DFT results

- Zn4HgSe4Te in #160: r2SCAN meta-GGA E_f -0.6 eV/atom
- carbon disulphide in #62: PET-MAD-S 1.6+D3(BJ) (machine-learned potential) volume per atom 25 Å3/atom
- Al3Au2PtZr2Hf in #38, -1.5% biaxial strain in the (001) plane: r2SCAN meta-GGA reflectance R at λ = 589 nm 51.36 %, 589 nm refractive index 3.530, optical extinction coefficient at a wavelength of 589 nm 2.917, 193 nm refractive index 1.919, optical extinction coefficient at a wavelength of 193 nm 2.112
- Cu3Co2 in #166: PBEsol+SOC D(E) averaged from about 0.2 eV below to about 0.2 eV above E_F 0.567 states/eV per atom, largest single-site spin moment (m_max) 1.594 μ_B, magnitude of the largest atomic orbital magnetic moment 0.077 μ_B
- Al2WTi2 in #12, +1.2% biaxial strain in the (001) plane: DFT (PBEsol) D(E) averaged from about 0.2 eV below to about 0.2 eV above E_F 0.738 states/eV per atom, energy difference ΔE with respect to the unstrained lattice 4.328 meV/atom, half-trace of the in-plane stress tensor (compression negative) 3.458 GPa
- δ′-niobium mononitride in #194, at 1.5 GPa, started as NiAs type: vdW-DF2 volume per atom 12 Å3/atom [experimental value: NbN (P63/mmc) at ambient pressure: volume 10.55 Å³/atom (diffraction)]
- Sr2SnO4 in P42/ncm, +2.4% biaxial strain in the (001) plane: LC-ωPBE calculated E_gap 9.8 eV [experimental value: unstrained Sr2SnO4 (Cmce): optical gap 4.6 eV (roughly, at an unstated temperature, by optical absorption)]
- In2AgLiSe4 in #42: sX-LDA (remark: doubtful: it includes the strain energy of another functional's geometry) configurational energy (I-4 ordering taken as zero) 8.249 meV/atom